First-principles data

compound & symmetry & case & experiment & functional & remark & calculated band gap [eV] \\
\hline
chlorine (Cl) & C2/m & - & - & DD-RSH-CAM & - & 6.19 \\
La$_2$Sc$_2$HfZrPt$_4$ & C222 & applied [100]–[001] shear of +2.25% & - & HSEsol+SOC & - & 0.00 \\
Cu2SnTe3 & Cc & P1 order & - & EV93 & - & 0.00 \\
Rh$_7$Ag & Fm$\bar{3}$m & -2.4% isotropic strain within the (001) plane & - & HSEsol & - & 0.00 \\
AuZn$_5$Ga$_4$ & R$\bar{3}$m & - & - & HSE06 hybrid DFT & - & 0.00 \\
TaW3Ni2 & Cmmm & - & - & DFT (PBEsol) & - & 0.00 \\
thallium monotelluride (TlTe) & I4/mcm & at the lattice parameters of TlSe & - & r2SCAN meta-GGA & - & 0.00 \\
Hg$_2$Cd$_5$S$_7$ & I$\bar{4}$m2 & at the lattice parameters of Hg$_2$Zn$_5$S$_7$ & - & HSE06 hybrid DFT & - & 1.71 \\
C$_{10}$H$_9$BrClNO$_2$ & P2$_1$ & under an applied pressure of 2 GPa & - & r2SCAN+D3(BJ) & - & 4.02 \\
Ti8Al4CN3 & P-3m1 & -1% uniaxial strain along [1-100] & - & optB86b-vdW & - & 0.00 \\
Hf2ZrSnS8 & P1 & Cm order & - & N12 & - & 0.68 \\
C$_2$H$_6$Zn & P2$_1$/c & under an applied pressure of 2 GPa & - & HSE06+D3(BJ) & - & 5.37 \\
RuAl2 & I4/mmm & +1% uniaxial strain along [001] & unstrained RuAl2 (Fddd): band gap = 0.3 eV (polycrystal, 95% dense, Arrhenius fit of resistivity above 500 K) & DFT (PBEsol) & - & 0.00 \\
C$_4$O$_2$Se$_4$ & P2$_1$/c & +1.5% isotropic strain within the (010) plane & - & HSE06+D3 & - & 3.53 \\
MnIr$_3$O$_8$ & R$\bar{3}$m & - & - & HSE12s & doubtful & 0.00 \\
Mg2TeCl2 & P-3m1 & - & - & HSE06+D3(BJ) & - & 1.99 \\